[r2SCAN+D3(BJ)] 3R-niobium diselenide: volume = 22.0 Å³/atom; vs experiment: volume = 21.62 Å³/atom (diffraction)
[SevenNet-0 (machine-learned potential)] Ca4LaLuGe2N2 (space group P4/mmm), 1 + 1 superlattice: volume = 22.1 Å³/atom